Compound; Symmetry; Case; experiment; Functional; Remark; Result
chalcopyrite CuBS2; -; -; band gap 3.61 eV (powder, UV-Vis diffuse reflectance); r2SCANh; -; "calculated widest gap near the Fermi level 2.603 eV; calculated gap between filled and empty levels 2.603 eV"
ordered Sc0.125In0.75Ga0.125N; Pm, #6; -; -; HSE12s; -; "calculated widest gap near the Fermi level 1.428 eV; calculated gap between filled and empty levels 1.428 eV"
Pb4SnSTe4; Cm, #8; As substituting for Te (site 4 of 4), 1-in-12 replacement; -; DFT-HSE06; -; "calculated widest gap near the Fermi level 0.714 eV; calculated gap between filled and empty levels 0.000 eV"
AsP; -; Ge substituting for As in a sheet, 12.5% Ge doping; -; DFT-HSE06; doubtful; calculated widest gap near the Fermi level 1.189 eV
GaAl4P4As; R3m; neutral Ga-on-As antisite, 70-atom cell; -; DFT (LDA); -; "calculated widest gap near the Fermi level 0.563 eV; calculated gap between filled and empty levels 0.000 eV"
In4GaAlN6; R3, #146; -; -; TPSSh; -; "calculated widest gap near the Fermi level 1.040 eV; calculated gap between filled and empty levels 1.040 eV"
Ba2LaTaO6; R-3, #148; Hf substituting for Ba, 12.5% Hf doping; -; DFT-HSE06; -; "calculated widest gap near the Fermi level 3.973 eV; calculated gap between filled and empty levels 1.193 eV"
ordered Mg0.5Zn0.5S0.25Te0.75; Pm, #6; neutral vacancy on the Mg sublattice (next to 4 Te), calculated in a cell of 32 atoms; -; DFT-r2SCAN; doubtful: the moment doesn't fit the electron count, so bands are partly filled on this k-mesh; "calculated widest gap near the Fermi level 1.582 eV; calculated gap between filled and empty levels 0.000 eV"
SnGeS3; P21/c; Bi substituting for S (site 2 of 3), 1 in 24; undoped SnGeS3 (P21/c): band gap 2.23 eV; DFT-HSE06; doubtful; calculated widest gap near the Fermi level 0.969 eV
La3CdAlS7; P6_3, #173; neutral interstitial Al, calculated in a cell of 24 atoms; -; r2SCAN+SOC; -; "calculated widest gap near the Fermi level 1.324 eV; calculated gap between filled and empty levels 0.000 eV"
Cd3S2Se; Pmn2_1, #31; Zn substituting for Cd (next to 4 S), 1-in-12 replacement; -; DFT-HSE06; -; "calculated widest gap near the Fermi level 1.709 eV; calculated gap between filled and empty levels 1.709 eV"
ilmenite-type ZnSnO3; R-3; -; optical gap 3.7 eV (at an unstated temperature, by optical absorption); LDA+U; -; "calculated widest gap near the Fermi level 1.934 eV; calculated gap between filled and empty levels 1.934 eV"
tetradymite (Bi2Te2S); R-3m; As substituting for Te, 1 in 14; undoped Bi2Te2S (R-3m): band gap 0.22 eV (polycrystal, from the Seebeck coefficient against temperature); r2SCAN+rVV10; -; "calculated widest gap near the Fermi level 0.468 eV; calculated gap between filled and empty levels 0.000 eV"
Sr2SbSnP; P-1, #2; Cd substituting for Sb, 1-in-6 replacement; -; DFT-PBEsol; doubtful; calculated widest gap near the Fermi level 0.215 eV
ordered Cd0.5Zn0.5S0.875Te0.125; Pm, #6; neutral Te antisite on the Cd site (site 4 of 4), calculated in a cell of 32 atoms; -; DD-r2SCANH; -; "calculated widest gap near the Fermi level 1.957 eV; calculated gap between filled and empty levels 1.957 eV"
Cd3Hg2Zn2S7; Cm, #8; -; -; DFT-HSE06; -; "calculated widest gap near the Fermi level 1.269 eV; calculated gap between filled and empty levels 1.269 eV"
PdGeS3; -; Au substituting for Pd in a sheet, 1-in-4 replacement; -; DFT-PBEsol; doubtful; calculated widest gap near the Fermi level 0.234 eV
BaCrO4; I41/amd; Sr substituting for Ba, 1 in 6; undoped BaCrO4 (Pnma): band gap 2.6 eV; DFT-HSE06; -; "calculated widest gap near the Fermi level 3.806 eV; calculated gap between filled and empty levels 3.806 eV"
w-BN; P63mc; Cl substituting for N, 4.17% Cl; undoped BN (hexagonal, P63/mmc): band gap 5.8 eV (298 K); DD-r2SCANH; doubtful: the cell's symmetry or starting geometry may have kept it from a lower structure; "calculated widest gap near the Fermi level 4.708 eV; calculated gap between filled and empty levels 0.843 eV; net spin moment of the cell 2 μB; largest spin moment on one atom 0.163 μB"
Mg3S2Se; Cc, #9; -; -; DFT-HSE06; -; "calculated widest gap near the Fermi level 4.099 eV; calculated gap between filled and empty levels 4.099 eV"
ordered Sn0.5Ge0.5Se0.125Te0.875; P1, #1; neutral Sn antisite on the Te site (site 6 of 7), calculated in a cell of 32 atoms; -; DFT-HSE06; -; "calculated widest gap near the Fermi level 0.232 eV; calculated gap between filled and empty levels 0.000 eV"
δ-lithium metaaluminate; -; Cd substituting for Al, 1-in-10 replacement; -; DD-RSH-CAM; -; "calculated widest gap near the Fermi level 5.956 eV; calculated gap between filled and empty levels 2.642 eV; net spin moment of the cell 1 μB; largest spin moment on one atom 0.318 μB"
spinel GeCu2O4; -; Ir substituting for Cu, 1-in-8 replacement; -; DFT-r2SCAN; -; "calculated widest gap near the Fermi level 0.509 eV; calculated gap between filled and empty levels 0.155 eV"
In5P2As3; Cm; neutral P-on-In antisite (site 2 of 5), 30-atom cell; In5P2As3 (alloy, F-43m): band gap 0.79 eV (film, 77 K, photoluminescence); DFT-HSE06; doubtful; "calculated widest gap near the Fermi level 0.689 eV; calculated gap between filled and empty levels 0.689 eV"
titanium trisulphide; P2_1/m, #11; -; band gap 1.3 eV; GFN1-xTB (tight binding); doubtful: it relaxed to a cell whose proportions differ from the given one's by over 8%; "calculated widest gap near the Fermi level 0.572 eV; calculated gap between filled and empty levels 0.572 eV"
ordered LiBa0.5Ca0.5P; P-3m1, #164; -; -; M06; -; "calculated widest gap near the Fermi level 2.141 eV; calculated gap between filled and empty levels 2.141 eV"
tetragonal antiperovskite Li2HOCl; -; -; -; B3PW91; -; "calculated widest gap near the Fermi level 7.399 eV; calculated gap between filled and empty levels 7.399 eV"
zircon-type bismuth orthovanadate; -; S substituting for O, 1-in-24 replacement; -; HSE12; -; "calculated widest gap near the Fermi level 3.988 eV; calculated gap between filled and empty levels 3.988 eV"
C40 chromium disilicide; P6_222, #180; Ir substituting for Si, 1-in-18 replacement; undoped CrSi2 (P6222): band gap 0.3 eV (300 K); LAK; -; "calculated widest gap near the Fermi level 0.261 eV; calculated gap between filled and empty levels 0.000 eV"
ordered Cd0.5Zn0.5S0.75Se0.25; Fmm2, #42; Cl substituting for S (site 2 of 2), 1-in-12 replacement; -; DFT-HSE06; -; "calculated widest gap near the Fermi level 2.074 eV; calculated gap between filled and empty levels 0.000 eV"
magnesium metasilicate ilmenite; -; -; MgSiO3 (enstatite, Pbca): band gap 8.8 eV (300 K, normal-incidence specular reflectance); LC-ωPBE; -; "calculated widest gap near the Fermi level 14.09 eV; calculated gap between filled and empty levels 14.09 eV"
K2CdN12; C2/m, #12; neutral vacancy on the K sublattice, calculated in a cell of 45 atoms; -; DFT-HSE06; -; "calculated widest gap near the Fermi level 4.024 eV; calculated gap between filled and empty levels 0.000 eV; largest spin moment on one atom 0.045 μB"